Compound, Space group, Case, Functional, Remark, Result, lab value
MgPbS2, "P-4m2, tetragonal", -, DFT (PBEsol), doubtful: the cell is unstable against strain in DFT, elastic constant C11 59.02 GPa; elastic constant C12 33.10 GPa; elastic constant C13 44.47 GPa; elastic constant C33 59.85 GPa; elastic constant C44 -21.44 GPa, -
Ti4VCN4, "Immm, orthorhombic", -0.8% biaxial strain in the (001) plane, DFT (r2SCAN), -, longest distance from N to its first shell of neighbours 2.146 Å; strain normal to the (001) plane 0.487 %, -
ordered Sb2S1.5Se1.5, -, sheet, DFT (PBE), -, lattice constant a 3.935 Å; lattice constant b 9.568 Å; mean distance to the nearest neighbour 2.588 Å; height between the outermost atoms 6.681 Å; shortest distance from Sb to its first shell of neighbours 2.497 Å, -
BaPbHf2O6, "Pmm2, orthorhombic", -, MACE-MPA-0+D3(BJ) (machine-learned potential), -, bulk modulus 161 GPa, -
MgCdS2, R3m, -1.5% biaxial strain in the (10-10) plane, HSE06@PBE, -, calculated smallest direct gap 2.881 eV, -
TaCo3, "Pm-3m, cubic", on the lattice of TaRu3, PW91, -, elastic Debye temperature 307.9 K, -
rock-salt NbC, Fm-3m, -, DFT (r2SCAN), doubtful: it includes the strain energy of another functional's geometry, formation energy -0.70 eV/atom, formation enthalpy -33.2 kcal/mol (298 K)
FeNiBAs, "Pm, monoclinic", at 6 GPa, DFT (PBE), doubtful: the cell isn't fully relaxed, volume 11.2 Å³/atom, -
MgHgS2, R3m, -1.2% biaxial strain in the (0001) plane, PET-OMAD-S (machine-learned potential), -, "energy relative to the unstrained cell 2.054 meV/atom; mean in-plane stress, positive in tension -1.145 GPa", -
NiPd, R-3m, -, DFT (PBE), -, density of states within about 0.2 eV of the Fermi level 1.528 states/eV per atom; mean Fermi velocity 2.998 10⁵ m/s; spin polarisation near the Fermi level -76.65 %; largest spin moment on one atom 0.834 μB, -
ordered HfS1.25Te0.75, "Pm, monoclinic", "+3% uniaxial strain along [010], other dimensions held", PBE+D3(BJ), -, mean distance to the nearest neighbour 2.615 Å; shortest distance from Hf to its first shell of neighbours 2.516 Å; longest distance from Hf to its first shell of neighbours 2.880 Å, -
ordered Sn0.2Ge0.4Si0.4, "Cm, monoclinic", -3% biaxial strain in the (100) plane, MACE-MPA-0 (machine-learned potential), -, volume 23.3 Å³/atom, -
HfNbSi2O8, "I-4m2, tetragonal", -, MACE-MPA-0 (machine-learned potential), -, formation energy -3.03 eV/atom, -
PbSb2Te4, -, sheet, DFT (PBE), -, mean in-plane Young's modulus of the sheet 72.44 N/m, -
SnCdS2, P4/mmm, -, LDA (VWN)+SOC, -, calculated band gap 0.00 eV, -
HgBe3S2Se2, Pmm2, "+2% biaxial strain in the (010) plane, other dimensions held", HSE06@PBE, -, calculated band gap 2.27 eV, -
rocksalt TiN, "Fm-3m, cubic", -, DFT (PBEsol), -, volume 9.3 Å³/atom, volume 9.49 Å³/atom (diffraction)
ordered ZnSe0.5Te0.5, "P3m1, trigonal", -0.75% biaxial strain in the (11-20) plane, Stillinger-Weber (force field), -, "energy relative to the unstrained cell 1.175 meV/atom; mean in-plane stress, positive in tension -0.978 GPa", -
SbGaAlN3, "Cc, monoclinic", -, r²SCAN+rVV10, -, calculated smallest direct gap 2.059 eV, -
Ti3NiSi4, "Pm, monoclinic", at 5 GPa, PET-OMat-S (machine-learned potential), -, volume 13.7 Å³/atom, -
InGa4P3As2, "R3m, rhombohedral", "+2% biaxial strain in the (10-10) plane, other dimensions held", DFT (PBEsol), -, "hole mass (harmonic mean over directions) 0.101 m_e; energy relative to the unstrained cell 9.166 meV/atom; mean in-plane stress, positive in tension 3.312 GPa", -
ordered In0.5Ga0.5N, "R3m, rhombohedral", -, PET-MAD-S 1.6 (machine-learned potential), -, lowest optical phonon at the zone centre (negative if imaginary) 107.1 cm⁻¹, -
CaZnO2, P-4m2, -, rigid-ion Morse (force field), doubtful: it relaxed to a cell whose proportions differ from the given one's by over 8%, volume 14.7 Å³/atom, -
LuBa2Cu3O7, "Pmmm, orthorhombic", -, MACE-MPA-0 (machine-learned potential), -, formation energy -1.96 eV/atom, -
Zr6NiTe2, "P-62m, hexagonal", "-2.4% biaxial strain in the (10-10) plane, other dimensions held", DFT (LDA), -, "density of states within about 0.2 eV of the Fermi level 0.605 states/eV per atom; energy relative to the unstrained cell 23.65 meV/atom; mean in-plane stress, positive in tension -8.224 GPa", -
hexagonal BaVS3, P63/mmc, -, DFT (r2SCAN), -, density of states within about 0.2 eV of the Fermi level 0.454 states/eV per atom; spin polarisation near the Fermi level 90.64 %; largest spin moment on one atom 1.129 μB, -
MoSeTe, "P-6m2, hexagonal", -, PET-OMat-S+D3(BJ) (machine-learned potential), -, shear modulus (Hill average) 34.03 GPa; Young's modulus (Hill average) 84.71 GPa; elastic constant C11 146.2 GPa; elastic constant C12 44.61 GPa; elastic constant C13 19.53 GPa; elastic constant C33 74.10 GPa, -
BaMnFeO4, "Cmc2_1, orthorhombic", -, PBE+U, -, formation energy -2.19 eV/atom, -
MoReTe4, "P-3m1, trigonal", -, rev-vdW-DF2, -, formation energy -0.01 eV/atom, -
BiSbSe3, -, "sheet, +2% biaxial strain in its plane", hybrid DFT (HSE06), doubtful, ionization potential 6.07 eV, -
Pd3Ag3Sn2, "R-3m, rhombohedral", -, DFT (PBE), -, density of states within about 0.2 eV of the Fermi level 0.359 states/eV per atom, -
Cd4SSeTe2, "Pm, monoclinic", +1.5% biaxial strain in the (001) plane, DFT (PBEsol), without LO-TO splitting, highest zone-center phonon 253 cm-1, -